tetragonal Fe3CoAl4 in P4/mmm, P = 2 GPa; WC; total magnetic moment per atom: 0.23 Bohr magnetons per atom
trigonal CdHgZn4Se6 in P3m1; MACE-MPA-0+D3(BJ) (machine-learned potential); E_form: -0.56 eV atom⁻¹
monoclinic In6AlAsP2Sb4 in Cm; PET-MAD-S 1.6 (machine-learned potential); bulk modulus: 51 GPa
BaSi7P10 in P1, -0.8% biaxial strain in the (001) plane; HSE06; calculated VBM–CBM gap: 1.32 eV
Rb2BaSiSe4 in I-42m; LDA (remark: doubtful); hole effective mass (harmonic mean over directions): 1.397 m_0
tetragonal Sn3CoNi12 in P4/mmm; r2SCAN; mean atomic volume: 12.1 Å^3/atom
tetragonal Mn2AlSi in I4/mmm, spins antiparallel between neighbouring (100) planes; r2SCAN-L; total magnetic moment per atom: 0.00 Bohr magnetons per atom
SrLaRu2Ge2 in P4mm, +6.75% shear strain between [100] and [001]; optB88-vdW; density of states within about 0.2 eV of the Fermi energy: 0.728 states/eV per atom
tetragonal LaIr2GaSi in I4mm; HSE06; E_form: -1.08 eV atom⁻¹
orthorhombic LiHTe in Pmc21, +1.5% isotropic strain within the (100) plane; PBEsol; lattice parameter a: 6.675 Å; lattice parameter b: 4.512 Å; cell parameter along the c axis: 9.018 Å; crystal density: 3.315 g cm⁻³; average distance from each atom to its closest neighbor: 2.058 Å; smallest first-neighbour distance of lithium: 2.806 Å
orthorhombic zirconium monoboride in Pnma; HSE06; mean atomic volume: 13.4 Å^3/atom
ZnTiGa2 in P4/mmm, on the lattice of MgTiGa2; HSE06; elastic constant C13: 38.75 GPa; elastic constant C33: 176.5 GPa; elastic constant C44: 44.42 GPa; Poisson's ratio (Hill): 0.216; longitudinal acoustic velocity (polycrystalline average): 4.824 km s⁻¹; polycrystalline transverse sound velocity: 2.902 km s⁻¹
PbSnSe3 in Amm2; MACE-MPA-0 (machine-learned potential) (remark: doubtful: it relaxed to a cell whose proportions differ from the given one's by over 8%); mean atomic volume: 32.2 Å^3/atom
α-silver gallate in R-3m, +2.25% equibiaxial strain in (0001), other strain components zero; TPSSh; calculated VBM–CBM gap: 1.38 eV; vs experiment: unstrained AgGaO2 (α, R-3m): band gap 2.4 eV
NbRu2In in Fm-3m; HSE12 (remark: doubtful); calculated direct band gap: 0.934 eV
trigonal barium zinc oxide in P3121; MACE-MPA-0 (machine-learned potential); mean atomic volume: 17.6 Å^3/atom; vs experiment: volume 16.84 Å³/atom (diffraction)
orthorhombic ordered Sr0.75Ca0.25O in Cmmm; HSE06; calculated VBM–CBM gap: 4.80 eV
Na2Ge4O9 in Pca21; PBEsol; mean atomic volume: 12.3 Å^3/atom; vs experiment: Na2Ge4O9 (P-3c1): volume 11.96 Å³/atom (295 K, diffraction)
monoclinic hafnium trisulphide in P21/m, +3% axial strain in the [100] direction; rev-vdW-DF2; calculated direct band gap: 1.132 eV; vs experiment: HfS3 (monoclinic ZrSe3-type, P21/m): smallest direct gap 2.3 eV (nanostructure, UV-vis-NIR absorption)
trigonal AuNiF6 in P3; PET-OMat-S (machine-learned potential); Voigt–Reuss–Hill shear modulus: 17.14 GPa; Young's modulus E in the Hill approximation: 41.08 GPa; highest Γ-point phonon frequency of the simulation cell: 533.4 1/cm; configurational energy (R-3 ordering taken as zero): 21.15 meV per atom; Poisson's ratio (Hill): 0.198; longitudinal acoustic velocity (polycrystalline average): 2.868 km s⁻¹
C6H6AlIO2 in P-1, at 0.5 GPa; rVV10 (remark: doubtful); hole effective mass (harmonic mean over directions): 2.305 m_0
tetragonal AgCuPS4 in I-4, -0.75% isotropic strain within the (001) plane; MACE-MPA-0 (machine-learned potential); mean atomic volume: 22.0 Å^3/atom
hexagonal Hf4AuGeC2 in P-6m2; r2SCAN+SOC; density of states within about 0.2 eV of the Fermi energy: 0.418 states/eV per atom
tetragonal WIrCu in I4mm; r2SCAN; crystal density: 17.31 g cm⁻³; average distance from each atom to its closest neighbor: 2.638 Å; lattice parameter a: 3.195 Å; cell parameter along the c axis: 8.263 Å; Ir-site bond length averaged over the 14 nearest neighbours: 2.816 Å
monoclinic La3AgO6 in P2/m, fixed La3CuO6 cell; PBEsol0; calculated direct band gap: 3.428 eV
monoclinic C3H3BrN2Se3 in P21/m; r2SCAN+rVV10 (remark: doubtful); effective mass of electrons: 2.14 m_0
rhombohedral GeHfO3 in R3m; r2SCAN0; calculated VBM–CBM gap: 5.71 eV
tetragonal V3NP in I4/mcm; PBEsol; minimum optical phonon frequency ω_min at the Γ point (imaginary modes negative): 77.18 1/cm
orthorhombic Sr3Al2Ge2 in Immm, -2.25% equibiaxial strain in (100), other strain components zero; LDA; calculated VBM–CBM gap: 0.00 eV
trigonal La2Au6Al in P-3m1, -1.6% axial strain in the [0001] direction; HSE06; mean atomic volume: 21.7 Å^3/atom
monoclinic C10F4N4S4 in P21/c; r2SCAN+D3(BJ); effective mass of electrons: 4.75 m_0
orthorhombic NaTaO3 in Pnma; r2SCAN (remark: doubtful: it includes the strain energy of another functional's geometry); E_form: -2.93 eV atom⁻¹; vs experiment: formation enthalpy -1378 kJ/mol (orthorhombic perovskite, powder, 298 K, oxide melt solution calorimetry with thermochemical cycle)